Simulation summary

MACE-MPA-0 (machine-learned potential) predicts that monoclinic GaAlSe3 [Cm] has a V/N of 23.1 Å³/atom.

PET-OMat-S (machine-learned potential) gives NiFeTiO5 [Amm2] a V/N of 11.4 Å³/atom.

GFN1-xTB (tight binding) predicts that SnGe10Si [Pm] has a V/N of 24.7 Å³/atom.

PBE predicts that hexagonal ordered Ta0.5Nb0.5N [P-6m2] (-1% equibiaxial strain in (0001)) has a V/N of 10.5 Å³/atom.

r2SCAN+D3(BJ)-ATM predicts that monoclinic TiSe2O6 [P21/c] has a V/N of 13.9 Å³/atom. Experimentally, TiSe2O6 (P21/c) has a volume of 13.75 Å³/atom (diffraction).

r2SCAN predicts that Ge3Si [P3m1] (+3.6% uniaxial strain along [11-20]) has a V/N of 22.6 Å³/atom.

PBEsol predicts that rhombohedral ordered GaP0.8As0.2 [R3m] has a V/N of 20.6 Å³/atom.

SevenNet-0+D3(BJ) (machine-learned potential) gives tetragonal ordered Cd0.5Hg0.5Te [P-4m2] (+1% equibiaxial strain in (100)) a V/N of 35.3 Å³/atom.

r2SCAN gives tetragonal ordered In0.75Ga0.25Se [I-42m] (under uniaxial strain of -0.75% in the [001] direction) a V/N of 27.1 Å³/atom.

AM05 predicts that cubic ordered Ge0.5Si0.5O2 [F-43m] has a V/N of 19.4 Å³/atom.

PET-OMat-S (machine-learned potential) predicts that cubic Au2AgCu [Fm-3m] has a V/N of 16.5 Å³/atom.

PBE predicts that orthorhombic ordered HfNb0.5Ta0.5Si2 [Pmmm] (12 GPa) has a V/N of 15.5 Å³/atom.